Simulation summary

1. InGaSeS2 [Cc]: HSE06 mean atomic volume 26 Å^3/atom
2. NiPdTe [Pnma], (111)-oriented surface, spin-paired calculation: r²SCAN surface energy per unit area 0.8 J m-2
3. SrO2 [Immm]: HSE06 a-axis lattice thermal conductivity at 300 K (BTE, HSE06) 4.96 W m⁻¹ K⁻¹, κ_ph,b (300 K, HSE06 BTE) 4.17 W m⁻¹ K⁻¹, lattice thermal conductivity along the c axis at 300 K (BTE, HSE06) 6.66 W m⁻¹ K⁻¹, κ-weighted median phonon MFP (HSE06, BTE, 300 K) 25.2 nm, average isotopically pure lattice thermal conductivity at 300 K (BTE, HSE06) 5.27 W m⁻¹ K⁻¹, four-phonon scattering fraction for heat-carrying phonons at 300 K (BTE, HSE06) 31.9 %
4. In3GaP4 [P-43m]: DD-RSH-CAM with spin-orbit coupling theoretical bandgap energy 1.6 eV [measured: In0.75Ga0.25P (P63mc): band gap 1.6 eV (nanostructure, 10 K, photoluminescence assigned to band-to-band emission)]
5. cubic GdNiSb: r²SCAN maximum atomic magnetic moment μ_max 7.03 μ_B, magnetisation μ_0M 0.00 T, energy gain of the FM state over the most stable alternative spin configuration -5 meV per magnetic atom
6. ZrVO4 [P2/c]: HSE06 theoretical minimum vertical gap between the valence and conduction bands 2.60 eV
7. niobium diselenide [P6_3mc]: vdW-DF3-opt2 formation energy from the elements -0.9 eV per atom
8. AgHg2InS4 [Pmn2_1]: r²SCAN mean atomic volume 25 Å^3/atom
9. Sc3InO [Pm-3m]: r²SCAN mean atomic volume 17 Å^3/atom
10. CaAgGa [Pnma]: r²SCAN net spin moment 0.0 Bohr magnetons per atom
11. ErNi6Si4 [P-6m2]: r²SCAN mean atomic volume 12 Å^3/atom
12. Ca3PdSi3 [Cmcm], (010)-oriented surface: r²SCAN surface energy per unit area 0.9 J m-2
13. Li4Zn3In [P-4m2]: r²SCAN formation energy from the elements -0.3 eV per atom
14. Be2GeSiN4 [I-4]: r²SCAN electron effective mass for density of states calculations 0.65 m_e, DOS effective mass m_d* for holes 2.68 m_e, minimum interband spacing to the next-higher band over near-edge electron states 0.00 eV, electron effective mass in the lightest direction 0.31 m_e, effective electron mass m_n* in the direction of largest mass 0.46 m_e, energy separation between the CBM and the opposite-spin conduction band edge 0.00 eV
15. La2YIr [Pnma]: r²SCAN mean imaginary relative permittivity ε″ due to interband transitions in the 800–2500 nm range 47.8, spectrally averaged (700–1350 nm) volume-normalised absorption of a small nanosphere in water 5.2 μm² per μm³, spectrally averaged (400–700 nm) volume-normalised absorption of a small nanosphere in water 18.9 μm² per μm³
16. Pr3O4Br [Cmcm]: HSE06 mean atomic volume 20 Å^3/atom
17. EuF2 [Fm-3m]: HSE06 theoretical minimum vertical gap between the valence and conduction bands 2.51 eV, theoretical E_g (with SOC) 2.40 eV
18. orthorhombic Ag2SO4 [Fddd]: an optimally tuned hybrid (PBE-based) tuned short-range exact-exchange admixture 42.9 %, spread of the Wannier function used for tuning 0.82 Å²
19. Hg2BeTe3 [Cmc2_1]: r2SCANh static dielectric constant κ 15
20. chromium tantalate [I4_1md], (100)-oriented surface: r²SCAN E_vac − E_VBM 6.5 eV
21. AlNb3O9 [Pmc21]: r²SCAN net spin moment 0.0 Bohr magnetons per atom
22. Cu3Mg2SbO6 [R-3c]: r²SCAN mass per unit volume 5.34 g/cm³, energy relative to competing phases -23 meV atom⁻¹, atomisation energy per atom 4.59 eV per atom
23. Zr3GeO8 [I-42m]: Boltzmann equation in r2SCAN coherence fraction κ_C/(κ_P + κ_C) at 300 K from r2SCAN BTE calculations 11.00 %, κ_ph anisotropy (most conductive over least conductive direction) at T = 300 K in r2SCAN 1.27, κ_lat along the lowest-conductivity axis (T = 300 K, r²SCAN) 3.82 W m⁻¹ K⁻¹, r2SCAN average phonon linewidth-to-frequency ratio at 300 K 2.3 %, BTE-calculated mean phonon thermal conductivity κ_ph at 300 K using the r²SCAN functional 4.52 W m⁻¹ K⁻¹
24. Y5SiS4 [I4/m]: isotropic Eliashberg theory in r2SCAN superconducting transition temperature from isotropic Eliashberg theory 0.1 K
25. NbTeSe [P3m1]: r2SCAN, for the best-conducting or the mean polarisation (remark: above a zero of ε1 at 0.37 eV that is too damped to count) ħω_p of the lowest plasmon (most conductive polarisation or polarisation average) 19.74 eV
26. Mg2SeS [P-4m2]: r2SCAN+rVV10 largest eigenvalue of κ_lat (r2SCAN, phonon BTE, T = 300 K) 21.15 W m⁻¹ K⁻¹, gain in phonon thermal conductivity at 300 K on removing isotope scattering (r2SCAN with a dispersion correction) 7.1 %
27. Ag2CrO2 [P-3m1]: r2SCAN+U mass per unit volume 7.61 g/cm³, energy relative to competing phases 21 meV atom⁻¹, electronic DOS g(E_F) 0.31 per eV per atom
28. Na3Ta12O31 [Pm]: r2SCAN, harmonic r2SCAN frequency of the lowest optical mode at Γ (negative values denote imaginary frequencies) -41 cm⁻¹, r2SCAN frequency of the highest-lying Γ phonon before the LO-TO correction 947 cm⁻¹, minimum r2SCAN phonon frequency at cell-doubling zone-boundary points (negative if imaginary) -176 cm⁻¹, frequency of the most unstable phonon mode from r2SCAN (negative, or 0 if all modes are stable) -176 cm⁻¹, highest r2SCAN phonon frequency 1000 cm⁻¹
29. rhodochrosite (MnCO3) [R-3c]: r2SCAN with independent particles and HSE06's gap, at 589 nm Δn at 589 nm (for hν < direct E_g) 0.198, sub-direct-gap refractive index n(589 nm) 1.77
30. Cs2Sn2O3 [Pnma], temperature: 300, mass of: Cs, mass: 39.1: Boltzmann equation in r2SCAN+rVV10, with Cs's mass set to 39.1 orientation-averaged phonon thermal conductivity at 300 K from the Boltzmann transport equation using r²SCAN and a modified mass for one element 1.47 W m⁻¹ K⁻¹, r2SCAN Boltzmann-transport lattice thermal conductivity κ_l along the best-conducting direction at 300 K after mass substitution on one element 2.66 W m⁻¹ K⁻¹, lowest directional κ_L at 300 K (r2SCAN, phonon BTE, mass of one element altered) 0.48 W m⁻¹ K⁻¹, κ_lat anisotropy ratio (max/min) at 300 K from the r2SCAN phonon BTE with mass substitution on a single element 5.55, κ_lat (avg., isotopically pure, 300 K, r2SCAN-BTE, mass of one element modified) 1.48 W m⁻¹ K⁻¹, average phonon linewidth-to-frequency ratio at 300 K from the r2SCAN Boltzmann transport equation with the mass of one element modified 3.72 %
31. Zn6VO4(PO4)3 [P1], temperature: 300: Boltzmann equation in r2SCAN BTE-calculated mean phonon thermal conductivity κ_ph at 300 K using the r²SCAN functional 0.97 W m⁻¹ K⁻¹, κ_lat along the lowest-conductivity axis (T = 300 K, r²SCAN) 0.76 W m⁻¹ K⁻¹, max/min LTC anisotropy at 300 K (DFT-r2SCAN + BTE) 1.61, mean fractional phonon linewidth at T = 300 K from r²SCAN Boltzmann transport calculations 7.55 %, coherence fraction κ_C/(κ_P + κ_C) at 300 K from r2SCAN BTE calculations 50.62 %
32. Bi2OS2 [C2/m]: r2SCAN+rVV10 largest eigenvalue of κ_lat (r2SCAN, phonon BTE, T = 300 K) 4.55 W m⁻¹ K⁻¹